Simulation summary

Ge2BiGaTe5 [P3m1] by DFT (LDA) → E_f -0.1 eV per atom
Li2Be2CS [P4mm] by DFT-PBE → a 3.301 Å, length of lattice vector c 5.680 Å, density 2.038 g/cm^3, average distance from each atom to its closest neighbor 2.082 Å
ordered SnSe1.25S0.75 [Cm], uniaxial strain ∥ [001]: +4.5% by PBE+D3(BJ) → wavenumber of the lowest-lying optical phonon at the Brillouin zone centre (negative if imaginary) 58.78 1/cm
MgS [F-43m] by PET-OMat-S (machine-learned potential) → E_f -1.4 eV per atom [expt.: MgS (Fm-3m): formation enthalpy -345 kJ/mol (298 K, thermochemical tables)]
Rb2MnTe2 [Ibam], P = 4 GPa by DFT-PBEsol → maximum first-shell bond length around tellurium 2.658 Å, volume change -14.01 %
InGa2AlO6 [R3] by WC → cell volume per atom 10 A^3/atom
LaSc3N4 [Pm-3m], Imma-type order, 50% pairs of dissimilar atoms by PET-OMAD-S (machine-learned potential) → E_f -1.5 eV per atom
ZnF2 [Fm-3m] by PBEsol+U → theoretical bandgap energy 3.5 eV [expt.: ZnF2 (P42/mnm): band gap 7.0 eV]
RbNaPb2I6 [P4/mmm] by revPBE+D3(BJ) → theoretical bandgap energy 1.1 eV
ordered Hf0.25Ti0.75O2 [Pm], -2% isotropic strain within the (001) plane by DFT-PBEsol → maximum first-shell bond length around hafnium 2.121 Å, lattice strain perpendicular to the (001) planes 2.448 %
Ga3As2Sb [P3m1] by DFT-PBEsol → G_Hill 35.54 GPa, Hill-averaged Young's modulus 89.35 GPa, elastic stiffness coefficient c11 111.9 GPa, elastic stiffness coefficient c12 39.50 GPa, elastic stiffness coefficient c13 30.61 GPa, elastic stiffness coefficient c33 126.3 GPa
K2ScBO4 [F-43m] by DFT-r2SCAN → cell volume per atom 15 A^3/atom
CoRuNi2Si4 [Pm] by MACE-MPA-0 (machine-learned potential) → wavenumber of the lowest-lying optical phonon at the Brillouin zone centre (negative if imaginary) 122.6 1/cm
In2Ga2P3As [Pmm2], +2% uniaxial strain along [100], other dimensions held by DFT-PBEsol → direction-averaged hole mass m_h (harmonic mean) 0.105 m_0, E_strained − E_unstrained 3.468 meV per atom, uniaxial stress (+ tensile, − compressive) 2.444 GPa
PtAl [P4/mmm] by DFT-PBE → density 12.49 g/cm^3, average distance from each atom to its closest neighbor 2.686 Å, a 3.224 Å, length of lattice vector c 2.840 Å, Al-site bond length averaged over the 10 nearest neighbours 2.717 Å [expt.: PtAl (P213): density 12.8 g/cm³ (X-ray)]
Fe3Co2Ni7 [Pmm2], +1.2% isotropic strain within the (001) plane by DFT-PBEsol → cell volume per atom 11 A^3/atom